rSCAN run on chalcopyrite magnesium silicon diphosphide, +1% uniaxial strain along [100] finished: volume per atom = 20.8 A^3/atom [experimental value: unstrained MgSiP2 (I-42d): volume 20.65 Å³/atom (diffraction)]
DFT (PBEsol) run on intermetallic La2GaAl2Sn in No. 44 finished: density of states within about 0.4 eV of the Fermi energy = 0.459 states/eV per atom, relative energy vs. the P-6m2 ordering with 25% heteroatomic pairs = -24.49 meV/atom
HSE06+D3(BJ) run on IrSnTe4 in P2/m finished: bulk modulus = 73 GPa
r2SCAN+rVV10 run on Sb6SeS5 in P1, at 2 GPa finished: density of states within about 0.4 eV of the Fermi energy = 0.137 states/eV per atom
TASK run on HfMo2S8 in P-3m1 finished: effective mass of electrons = 0.70 m_0
DFT (r2SCAN) run on strontium copper sulfide (SrCu2S2) in No. 139 (remark: without LO-TO splitting) finished: highest Γ-point phonon frequency = 305 cm⁻¹
hybrid DFT (HSE06) run on intermetallic Ni5Cu3 in No. 65 (remark: doubtful: it relaxed to a cell whose proportions differ from the given one's by over 8%) finished: density of states within about 0.2 eV of the Fermi energy = 0.308 states/eV per atom, near-EF spin polarization = -27.28 %, maximum atom-resolved spin moment = 0.926 Bohr magnetons
WC run on sodium gold zirconium telluride (NaAu3ZrTe4) in No. 111 finished: calculated electronic band gap = 0.61 eV